Simulation summary

DFT (PBEsol) run on K₂NiAs₂ (Cmcm) finished: volume = 25.7 Å³/atom [experimental value: volume 26.32 Å³/atom (diffraction)]
DFT-LDA run on HfTaC₂ (R-3m), neutral Ta-on-Hf antisite, 28-atom supercell, referenced to the pure elements finished: formation energy = 0.90 eV
PBEsol+D3 run on Sn₂SSe₃ (Cm), two-dimensional crystal, layer count 2 (remark: doubtful) finished: electron effective mass = 0.31 m_e
DFT (PBE) run on SrPb (Cmcm), (010) surface, 6.2 Å film finished: work function = 2.33 eV
DFT (PBE) run on calcite-type AlBO₃ (R-3c), Pb replacing Al, 1/8 substitution finished: net spin moment of the cell = 0.998 μB, largest spin moment on one atom = 0.314 μB
DFT (PBEsol) run on Mg₂ZnO₃ (P-3m1), (11-20) face, 6.0-Å-thick slab finished: mean distance to the nearest neighbour = 1.997 Å, distance between the film's outermost nuclei = 4.446 Å, shortest distance between two atoms = 1.975 Å
DFT-LDA run on Ti₂N₂ClBr (Pmm2), two-dimensional crystal, layer count 3 (remark: doubtful) finished: electron affinity = 5.66 eV
PET-OMat-S (machine-learned potential) run on chalcopyrite MgSiAs2 (I-42d) finished: volume = 24.1 Å³/atom